Compound  Space group  Case  Theory  Result  measured
C14H8Se2  Pbca  -  HSE06+D3  calculated smallest direct gap 3.433 eV; hole eff. mass (directional harmonic avg.) 1.731 m₀  -
Rb4O8ICl3  Imm2, No. 44  +2% uniaxial deformation along [010], cell otherwise fixed  hybrid DFT (HSE06)  calculated smallest direct gap 3.138 eV  -
KRb3I4  Cmmm  -  CAM-B3LYP  calculated smallest direct gap 7.593 eV  -
NaAgC2N2  R-3m, No. 166  -  DFT (r2SCAN)  calculated smallest direct gap 2.945 eV  -
BeNa2F4  I-42m, No. 121  -  hybrid DFT (HSE06)  calculated smallest direct gap 9.399 eV  -
tantalum pentoxide  Pbam, No. 55  -  WC  calculated smallest direct gap 3.031 eV  Ta2O5 (Amm2): band gap 4.0 eV (powder, diffuse reflectance)
Al4B2N2As3P  P1, No. 1  at 5 GPa  DFT (r2SCAN)  calculated smallest direct gap 0.474 eV  -
Cd4MgHgBe2Te8  Imm2, No. 44  -  PBE0  calculated smallest direct gap 2.340 eV  -
InGaAl5P7  R3m, No. 160  -1% equibiaxial strain in (0001)  r²SCAN+rVV10  calculated smallest direct gap 1.992 eV  -
Li4Nb4SO7  Cm, No. 8  +1.5% equibiaxial strain in (001)  hybrid DFT (HSE06)  calculated smallest direct gap 2.201 eV  -
Zn4S2SeTe  Pm, No. 6  (001) biaxial strain, ε_∥ = -2.4%, ε_⊥ = 0  DFT (LDA)  calculated smallest direct gap 0.724 eV  -
BeCdSiO4  I-4, No. 82  using the BeCdGeO4 cell parameters  hybrid DFT (HSE06)  calculated smallest direct gap 4.751 eV; arithmetic mean of the Voigt and Reuss shear moduli 58.96 GPa; isotropic Young's modulus in the Voigt–Reuss–Hill (VRH) scheme 146.8 GPa; C11 193.8 GPa; C12 66.18 GPa; C13 66.72 GPa  -
AlGaSe3  Pmm2, No. 25  -  hybrid DFT (HSE06)  calculated smallest direct gap 1.873 eV; hole eff. mass (directional harmonic avg.) 0.798 m₀  -
Nb2O5  Pmma  -2% biaxial strain in the (001) plane  hybrid DFT (HSE06)  calculated smallest direct gap 3.486 eV  unstrained Nb2O5 (orthorhombic, Pbam): band gap 3.5 eV
Cd2Zn4S2TeSe3  Cm, No. 8  +2% uniaxial deformation along [001], cell otherwise fixed  hybrid DFT (HSE06)  calculated smallest direct gap 1.651 eV; strain energy 2.530 meV atom⁻¹; uniaxial stress (+ tensile, − compressive) 1.864 GPa  -
Al3InS4F4  P3m1  -  HSE06+D3  calculated smallest direct gap 4.781 eV; hole eff. mass (directional harmonic avg.) 2.199 m₀; arithmetic mean of the Voigt and Reuss shear moduli 16.45 GPa; isotropic Young's modulus in the Voigt–Reuss–Hill (VRH) scheme 43.08 GPa; C11 90.07 GPa; C12 31.53 GPa  -